{"formula": "wurtzite InN", "sg": "P6_3mc, #186", "xc": "optB88-vdW", "shear modulus of a randomly oriented polycrystal [GPa]": 52.5, "polycrystalline Young's modulus E [GPa]": 138, "orientation-averaged Poisson's ratio": 0.315, "elastic constant C11 [GPa]": 202, "elastic constant C12 [GPa]": 96.3, "elastic constant C13 [GPa]": 78.8, "experiment": "C12 = 104 GPa (wurtzite, 300 K); InN (P63mc): C11 = 225 GPa (film, grazing-incidence inelastic x-ray scattering), C13 = 108 GPa (film, grazing-incidence inelastic x-ray scattering)"}
{"formula": "hexagonal close-packed Re", "xc": "optB86b-vdW", "shear modulus of a randomly oriented polycrystal [GPa]": 180, "polycrystalline Young's modulus E [GPa]": 466, "orientation-averaged Poisson's ratio": 0.295, "elastic constant C11 [GPa]": 632, "elastic constant C12 [GPa]": 278, "elastic constant C13 [GPa]": 226, "experiment": "shear modulus = 178 GPa, Young's modulus = 466 GPa (hcp), Poisson's ratio = 0.29 (single crystal, Hill average of measured single-crystal constants), C11 = 617.73 GPa (hcp, single crystal, 298 K, adiabatic), C12 = 273 GPa (single crystal), C13 = 195.9 GPa (hexagonal, single crystal, 293 K, ultrasonic)"}
{"formula": "corundum-type O3V2", "sg": "R-3c, #167", "xc": "rev-vdW-DF2", "shear modulus of a randomly oriented polycrystal [GPa]": 97.6, "polycrystalline Young's modulus E [GPa]": 254, "orientation-averaged Poisson's ratio": 0.302, "elastic constant C11 [GPa]": 304, "elastic constant C12 [GPa]": 133, "elastic constant C13 [GPa]": 180, "experiment": "shear modulus = 80.18 GPa (α-Al2O3 type (trigonal), single crystal, 273 K, Hill average, ultrasonic pulse), Poisson's ratio = 0.294 (α-Al2O3 type (trigonal), single crystal, 298 K, Hill average, ultrasonic pulse), C11 = 216 GPa (trigonal, single crystal, 293 K, ultrasonic), C12 = 71 GPa (trigonal, single crystal, 293 K, ultrasonic), C13 = 150 GPa (high-temperature metallic phase, 273 K)"}
{"formula": "CuInTe2", "sg": "I-42d", "xc": "vdW-DF2", "shear modulus of a randomly oriented polycrystal [GPa]": 15.5, "polycrystalline Young's modulus E [GPa]": 40.2, "orientation-averaged Poisson's ratio": 0.299, "elastic constant C11 [GPa]": 46.1, "elastic constant C12 [GPa]": 27.5, "elastic constant C13 [GPa]": 26.7, "experiment": "Young's modulus = 64 GPa (chalcopyrite, ultrasound), Poisson's ratio = 0.313"}
{"formula": "Fe2P", "sg": "P-62m", "xc": "DFT-r2SCAN", "shear modulus of a randomly oriented polycrystal [GPa]": 117, "polycrystalline Young's modulus E [GPa]": 299, "orientation-averaged Poisson's ratio": 0.279, "elastic constant C11 [GPa]": 386, "elastic constant C12 [GPa]": 157, "elastic constant C13 [GPa]": 153}
{"formula": "Cl4CuRb2", "sg": "Cmce, #64", "xc": "PBE0", "shear modulus of a randomly oriented polycrystal [GPa]": 6.77, "polycrystalline Young's modulus E [GPa]": 17.4, "orientation-averaged Poisson's ratio": 0.289, "elastic constant C11 [GPa]": 37.4, "elastic constant C12 [GPa]": 9.8, "elastic constant C13 [GPa]": 10.9}
{"formula": "cubic F3Sc", "xc": "BLYP", "shear modulus of a randomly oriented polycrystal [GPa]": 40.7, "polycrystalline Young's modulus E [GPa]": 106, "orientation-averaged Poisson's ratio": 0.298, "elastic constant C11 [GPa]": 225, "elastic constant C12 [GPa]": 17.6, "elastic constant C13 [GPa]": 17.6}
{"formula": "AsCNb2 MAX phase", "xc": "DFT-r2SCAN", "shear modulus of a randomly oriented polycrystal [GPa]": 130, "polycrystalline Young's modulus E [GPa]": 325, "orientation-averaged Poisson's ratio": 0.250, "elastic constant C11 [GPa]": 350, "elastic constant C12 [GPa]": 120, "elastic constant C13 [GPa]": 160}
{"formula": "fcc Ca", "sg": "Fm-3m, #225", "xc": "BEEF-vdW", "shear modulus of a randomly oriented polycrystal [GPa]": 8.37, "polycrystalline Young's modulus E [GPa]": 21.5, "orientation-averaged Poisson's ratio": 0.283, "elastic constant C11 [GPa]": 21.5, "elastic constant C12 [GPa]": 14.0, "elastic constant C13 [GPa]": 14.0, "experiment": "shear modulus = 7.38 GPa (348 K), Young's modulus = 19.6 GPa (α (Cu type, fcc), 348 K), Poisson's ratio = 0.31 (fcc, polycrystal), C11 = 22.8 GPa (single crystal), C12 = 18 GPa"}
{"formula": "YIG (Fe5O12Y3)", "xc": "BLYP", "shear modulus of a randomly oriented polycrystal [GPa]": 64.3, "polycrystalline Young's modulus E [GPa]": 167, "orientation-averaged Poisson's ratio": 0.297, "elastic constant C11 [GPa]": 220, "elastic constant C12 [GPa]": 95.7, "elastic constant C13 [GPa]": 95.7, "experiment": "shear modulus = 78.33 GPa (garnet, cubic, 293 K, Hill average of single-crystal constants, ultrasonic pulse), Young's modulus = 200.6 GPa (garnet, 298 K, Hill average of single-crystal stiffnesses), Poisson's ratio = 0.29, C11 = 268 GPa (298 K, ultrasonic velocities), C12 = 110.6 GPa (298 K, ultrasonic velocities)"}
{"formula": "zinc-blende InP", "xc": "r2SCAN0", "shear modulus of a randomly oriented polycrystal [GPa]": 37.7, "polycrystalline Young's modulus E [GPa]": 96.9, "orientation-averaged Poisson's ratio": 0.284, "elastic constant C11 [GPa]": 108, "elastic constant C12 [GPa]": 58.4, "elastic constant C13 [GPa]": 58.4, "experiment": "shear modulus = 34 GPa, Young's modulus = 86 GPa, Poisson's ratio = 0.36, C11 = 102.2 GPa (single crystal, 298 K), C12 = 57.6 GPa (single crystal, 298 K)"}
{"formula": "MnWO4", "sg": "P2/c", "xc": "B3LYP", "shear modulus of a randomly oriented polycrystal [GPa]": 44.8, "polycrystalline Young's modulus E [GPa]": 120, "orientation-averaged Poisson's ratio": 0.340, "elastic constant C11 [GPa]": 197, "elastic constant C12 [GPa]": 79.1, "elastic constant C13 [GPa]": 100}
{"formula": "FeGeH6O6", "sg": "P1, #1", "xc": "DFT-HSE06", "shear modulus of a randomly oriented polycrystal [GPa]": 50.7, "polycrystalline Young's modulus E [GPa]": 125, "orientation-averaged Poisson's ratio": 0.234}
{"formula": "Ca(OH)2", "sg": "P-3m1", "xc": "DFT-PBE", "shear modulus of a randomly oriented polycrystal [GPa]": 17.5, "polycrystalline Young's modulus E [GPa]": 43.4, "orientation-averaged Poisson's ratio": 0.238, "elastic constant C11 [GPa]": 96.7, "elastic constant C12 [GPa]": 29.2, "elastic constant C13 [GPa]": 5.4, "experiment": "shear modulus = 20.9 GPa (single crystal, Brillouin scattering), Young's modulus = 51.4 GPa (single crystal, Brillouin scattering), Poisson's ratio = 0.305, C11 = 102 GPa (single crystal, Brillouin scattering), C12 = 36.18 GPa (portlandite), C13 = 8.9 GPa (single crystal, Brillouin scattering)"}
{"formula": "AlSb", "sg": "F-43m, #216", "xc": "DFT-PBE", "shear modulus of a randomly oriented polycrystal [GPa]": 29.1, "polycrystalline Young's modulus E [GPa]": 73.0, "orientation-averaged Poisson's ratio": 0.254, "elastic constant C11 [GPa]": 76.7, "elastic constant C12 [GPa]": 35.6, "elastic constant C13 [GPa]": 35.6, "experiment": "shear modulus = 31.1 GPa (zincblende, isotropic polycrystal average), Young's modulus = 83 GPa (polycrystal, 298 K), Poisson's ratio = 0.268 (isotropic average of measured elastic constants), C11 = 87.69 GPa (single crystal, 298 K), C12 = 44.2 GPa (ZnS type, single crystal, adiabatic)"}
{"formula": "AlB2-type B2Ti", "sg": "P6/mmm, #191", "xc": "DFT-HSE06", "shear modulus of a randomly oriented polycrystal [GPa]": 280, "polycrystalline Young's modulus E [GPa]": 626, "orientation-averaged Poisson's ratio": 0.119, "elastic constant C11 [GPa]": 707, "elastic constant C12 [GPa]": 71.4, "elastic constant C13 [GPa]": 109, "experiment": "shear modulus = 263 GPa (isotropic average), Young's modulus = 551 GPa (298 K), Poisson's ratio = 0.11 (ceramic, hot pressed), C11 = 654.4 GPa (single crystal, 300 K), C12 = 49 GPa (by resonant ultrasound spectroscopy, on a single crystal), C13 = 101 GPa (hexagonal)"}